DFT results

When Fe1 Hf2 Li1 O6 (R3) is calculated with PBEsol+SOC, the net spin moment is 0.50 μB/atom.
We ran HISS on N substituting for O in a sheet of H2P2ZrO6 (1 in 18) (remark: doubtful) and found that its IP is 7.63 eV.
We ran vdW-DF2 on Al1 Cu4 Zn1 (C2/m) (remark: doubtful) and found that its DOS within ~0.4 eV of E_F is 0.260 states/eV per atom.
When the (111) surface plane of Pd (17.9-Å-thick slab) is calculated with DFT-LDA (remark: doubtful: it includes the strain energy of another functional's geometry), the surface energy γ is 1.87 J/m^2. Experiment gives Pd (fcc, Fm-3m) a mean surface energy of 2.1 J/m².
We ran r2SCAN meta-GGA on a neutral vacancy on the Gd sublattice (V(Gd)) (site 2 of 4) in Gd2 Ge2 O7 (P1) (44-atom cell, chemical potentials of the pure elements) (remark: doubtful: it includes the strain energy of another functional's geometry) and found that its defect formation energy is 14.85 eV.
We ran r2SCAN+D3(BJ) on Cl3 Ti1 (C2/c) and found that its net spin moment is 0.25 μB/atom.
We ran r2SCAN meta-GGA on the (10-10) surface plane of I3 K2 Rb1 (P-3m1) (13.1-Å-thick slab) and found that its surface energy γ is 0.30 J/m^2.
When Co2 Rh1 (P4/nmm) is calculated with AM05, the net spin moment is 1.10 μB/atom.
When a (0001)-oriented slab of Mg4 Pd1 Zn2 (~7 Å thick, indexed on the ordered crystal's axes, outermost Mg replaced by Li) is calculated with DFT (PBEsol), the DOS within ~0.2 eV of E_F is 0.492 states/eV per atom.
When In substituting for Pb in FrPbF3 (R3c) (1 in 6) is calculated with SCAN, the total magnetization of the cell is 1 μ_B and the largest local spin magnetic moment μ_spin is 0.393 μ_B.
We ran GFN1-xTB (tight binding) on Nb16 V1 Zr1 (C2/m) and found that its Nb8V–Nb8Zr mixing energy (I4/mmm endmembers as reference) is -24.91 meV atom⁻¹.
We ran r2SCAN meta-GGA on Ta substituting for Al in WAlO4 (C2/m) (1 in 6) and found that its ΔE_sub is 1.81 eV.
When CrTi3C3N (Cm) is calculated with DFT (PBEsol), the lattice parameter a is 5.175 Å, the length of lattice vector b is 3.014 Å and the unit-cell parameter c is 9.822 Å.
When a (10-11)-oriented slab of Co2 Ni2 Pd1 (~9 Å thick, indexed on the ordered crystal's axes, outermost Pd replaced by Pt) is calculated with DFT-LDA, the net spin moment is 0.98 μB/atom.
We ran OFR2 on a C-on-B substitution (C(B)) (site 3 of 4) in B4 Co2 Fe1 Ni1 (Pm) (1 out of 16) and found that its DOS within ~0.4 eV of E_F is 0.400 states/eV per atom.
We ran DFT (PBEsol) on Nb6 Pt1 V1 (I4/mmm) and found that its DOS within ~0.2 eV of E_F is 0.875 states/eV per atom, its Hill shear modulus is 59.62 GPa, its E_Hill is 162.8 GPa, its C11 is 273.0 GPa, its C12 is 178.0 GPa and its C13 is 153.2 GPa.
When Hf2GeN (P63/mmc) is calculated with BEEF-vdW (remark: doubtful: it includes the strain energy of another functional's geometry), the formation energy per atom is -1.05 eV/atom.
When Rh4PdGa5 (P4/mmm) is calculated with DFT (PBEsol), the lattice parameter a is 2.968 Å, the unit-cell parameter c is 15.58 Å, the theoretical density is 10.48 g/cc, the average distance from each atom to its closest neighbor is 2.604 Å and the min. internuclear distance is 2.591 Å.
We ran SCAN on Hf4 Pd1 Pt1 (P4/mmm) and found that its DOS within ~0.4 eV of E_F is 0.547 states/eV per atom.
We ran vdW-DF-C09 on a neutral vacancy on the C sublattice (V(C)) in Zr2CS MAX phase (32-atom cell, chemical potentials of the pure elements) (remark: doubtful: it includes the strain energy of another functional's geometry) and found that its defect formation energy is 3.37 eV.
When kesterite Cu2ZnGeS4 is calculated with HSE06 hybrid DFT, the lattice parameter a is 5.357 Å and the unit-cell parameter c is 10.56 Å. Experiment gives Cu2ZnGeS4 (I-4) a = 5.342, c = 10.51 Å (X-ray diffraction).
When a Mg-on-Na substitution (Mg(Na)) in Bi1 F6 Na1 (R-3) (1 out of 4) is calculated with r2SCAN+D3(BJ), the ΔE_sub is -2.55 eV.
When Co1 Ni1 Ti4 (Cmmm) is calculated with MACE-MPA-0 (machine-learned potential), the volume is 14.6 Å^3/atom.
We ran DFT (PBEsol) on the (100) surface plane of Cu1 Ir2 Mg3 (Cmmm) (4.3-Å-thick slab) and found that its work function is 3.37 eV.